Q: What does r2SCAN+D4 give for zinc-blende cadmium(II) telluride (F4̄3m) (at 4 gigapascals)?
A: The atomic volume is 32.2 Å3/atom.
In experiments on CdTe (F-43m) at ambient pressure, the volume is 34.01 Å³/atom (diffraction).

Q: What does PBEsol give for B₃N₂As (I4̄m2) (-0.8% biaxial strain parallel to (001))?
A: The atomic volume is 8.0 Å3/atom.